Calculated properties

compound	symmetry	case	experiment	functional	mean atomic volume [Å3/atom]
lithium calcium silicate (Li2CaSiO4)	P3121	ε_[0001] = -1.2%, uniaxial	unstrained Li2CaSiO4 (I-42m): volume = 10.33 Å³/atom (diffraction)	PET-OMat-S (machine-learned potential)	10.9
half-Heusler TaFeSb	F-43m	+0.5% biaxial strain in the (001) plane	-	PET-OMat-S (machine-learned potential)	17.7